[MACE-MPA-0 (machine-learned potential)] Nb5MoN6 (space group P-6m2, no. 187), -1.6% equibiaxial strain in (0001): ΔE vs. the undeformed cell = 13.82 meV/atom, ⟨σ_∥⟩ (tension positive) = -13.27 GPa
[DFT (r2SCAN)] Ge2BiSbTe5 (space group Cm, no. 8), -1.5% equibiaxial strain in (001): d_max from Ge to its first coordination shell = 3.398 Å, ε_zz (z normal to the (001) plane) = 0.867 %
[MACE-MPA-0+D3(BJ) (machine-learned potential)] half-Heusler niobium iron antimonide: heat of formation = -0.4 eV per atom
[DFT (PBEsol)] La3FeAl2O9 (space group Cmmm, no. 65) (remark: doubtful): maximum spin magnetic moment on a single atom = 1.129 Bohr magnetons
[GFN1-xTB (tight binding)] WMoS2Se2 (space group Cm, no. 8), uniaxial strain ε = -0.8% along [010]: ΔE vs. the undeformed cell = 0.594 meV/atom, axial stress under uniaxial loading (tensile positive) = -1.312 GPa
[PET-OMAD-S+D3(BJ) (machine-learned potential)] CuScCl4 (space group P2/m): lowest Γ-point phonon frequency excluding acoustic modes (imaginary reported as negative) = -63.68 cm-1
[DFT (PBE)] Ca3TiCP2 (space group P-6m2, no. 187): density = 2.570 g/cm3, average nearest-neighbor distance = 2.601 Å, cell length a = 3.796 Å, length of lattice vector c = 12.53 Å, ⟨d⟩ from the P site to its 6 NNs = 2.823 Å
[DFT (PBE)] ordered HgSe0.5Te0.5 (space group P3m1, no. 156) (remark: without LO-TO splitting): highest optical phonon frequency at Γ = 148 cm-1
[DFT (r2SCAN)] manganese monoselenide (space group Pmc21, no. 26): magnetization M = 0.0 μ_B/atom
[DFT (r2SCAN)] NbZr2TiO8 (space group P-4m2, no. 115) (remark: doubtful): electronic density of states near the Fermi level (within about 0.4 eV) = 0.285 states/eV per atom, spin polarisation near the Fermi level = 36.55 %
[revPBE] MnPtNi6 (space group P4/mmm): volume per atom = 12 Å^3/atom
[GLLB-SC] HfTi2GeO8 (space group Imm2, no. 44): m_h* (harmonic average over directions) = 2.506 mₑ
[DFT (PBE)] ordered Mg0.25Zn0.75Se (space group Pm-3m, no. 221): longitudinal wave speed c_L in a polycrystal = 4.655 km/s, polycrystalline shear wave velocity = 2.646 km/s, θ_D^el = 322.3 K
[DFT-LDA] willemite-II trisilicon tetranitride, under 6 GPa pressure: calculated min. direct gap = 4.188 eV [measured: Si3N4 (Fd-3m) at ambient pressure: band gap = 5.05 eV]
[MACE-MPA-0 (machine-learned potential)] Ta2W3Ge2Si8 (space group Fmm2, no. 42), +1% equibiaxial strain in (001): volume per atom = 14 Å^3/atom
[PET-OMAD-S (machine-learned potential)] TiMoN2 (space group P-6m2): volume per atom = 10 Å^3/atom
[WC] Al3AsSb2 (space group P-4m2), +2.25% uniaxial strain along [001]: calculated min. direct gap = 0.628 eV
[DFT (r2SCAN)] Pb3HgS4 (space group R-3m, no. 166) (remark: doubtful: it includes the strain energy of another functional's geometry): heat of formation = -0.5 eV per atom
[DFT (PBEsol)] delafossite copper indium oxide: G_Hill = 36.78 GPa, modulus of elasticity (Hill average) = 101.2 GPa, elastic stiffness constant C11 = 179.1 GPa, elastic stiffness constant C12 = 79.13 GPa, elastic stiffness constant C13 = 108.8 GPa
[DFT (PBE)] CsLaCl4 (space group R-3m, no. 166): volume per atom = 35 Å^3/atom
[r2SCAN+rVV10] ordered Sn0.5Ge0.5O2 (space group P-3m1, no. 164), +1% equibiaxial strain in (0001): calculated electronic band gap = 1.7 eV
[DFT (PBE)] RbOH (space group Cmcm), +1% biaxial strain in the (001) plane: ΔE vs. the undeformed cell = 0.068 meV/atom, ⟨σ_∥⟩ (tension positive) = 0.237 GPa
[MACE-MPA-0 (machine-learned potential)] Cd3Mn2Te5 (space group R-3m, no. 166), uniaxial strain ε = +2.25% along [11-20] (remark: not the ground state): ΔE vs. the undeformed cell = 1.937 meV/atom, axial stress under uniaxial loading (tensile positive) = 1.000 GPa
[MACE-MPA-0 (machine-learned potential)] ordered Ta3Ge0.5Si0.5 (space group Pm-3, no. 200): lowest Γ-point phonon frequency excluding acoustic modes (imaginary reported as negative) = 83.01 cm-1